DFT results

| Formula | Symmetry | Case | Method | Result |
|---|---|---|---|---|
| orthorhombic Al1 Lu2 Ni2 | Immm, orthorhombic | - | DFT (LDA) | magnetic moment 0.00 μB per atom |
| beta-FeP4 | - | Ni in an interstitial position | the study of a defect in HSE06 (with r²SCAN's lattice and size correction) | defect's donor level by HSE06, below the conduction-band bottom 1.39 eV |
| monoclinic Ag8 Ca1 Cd3 Se8 Si4 Te8 | C2, monoclinic | - | r²SCAN+rVV10 | theoretical band gap 0.86 eV |
| trigonal Ga2 Ni4 Ti3 | P-3m1, trigonal | - | DFT-r2SCAN | magnetic moment 0.00 μB per atom |
| rhombohedral Cd1 Hg1 S1 Se1 | R3m, rhombohedral | - | G0W0@r²SCAN | theoretical band gap by G0W0 0.61 eV |
| triclinic C14 I3 In1 O14 Re4 | P-1, triclinic | H in an interstitial position | r²SCAN+rVV10, against HSE06's band edges | defect's donor level, below the conduction-band bottom 1.78 eV; defect's acceptor level, above the valence-band top 1.11 eV; defect's deepest level, from the nearer band edge 1.11 eV; formation energy of interstitial H⁺ at the valence-band top 1.11 eV |
| orthorhombic N1 Rh1 Ti3 | Cmcm, orthorhombic | F in an interstitial position | DFT-r2SCAN | binding energy of one added F atom 2.47 eV; volume that one added F atom takes up 7.1 Å³; change of the cell's net moment with one F atom added 0.00 μB |
| (110) cubic Ga4 Mn1 surface | Im-3m, cubic | - | RPBE | adsorption energy of H by RPBE -0.24 eV; adsorption energy of OH by RPBE -0.49 eV; adsorption energy of H less that of OH by RPBE 0.25 eV |
| (011) orthorhombic Cu4 Sm3 Sn4 surface | Immm, orthorhombic | - | DFT-r2SCAN | surface energy 1.00 J/m² |
| monoclinic Al3 Ga1 N4 | Cm, monoclinic | - | DFT-HSE06 | least vertical distance from the electrons' band to the next, near its edge, in HSE06, up to 5 eV 1.21 eV |
| triclinic Bi3 O36 Ta12 W1 | P1, triclinic | - | DFT-HSE06 | theoretical band gap 2.09 eV |
| triclinic Hf3 Lu4 O12 | P-1, triclinic | - | an estimate of Ce³⁺'s light (r²SCAN+U ΔSCF and a learned potential's force constants) | estimated Stokes shift of Ce³⁺ 0.29 eV; estimated width of each of Ce³⁺'s two emission bands at 300 K 235 meV |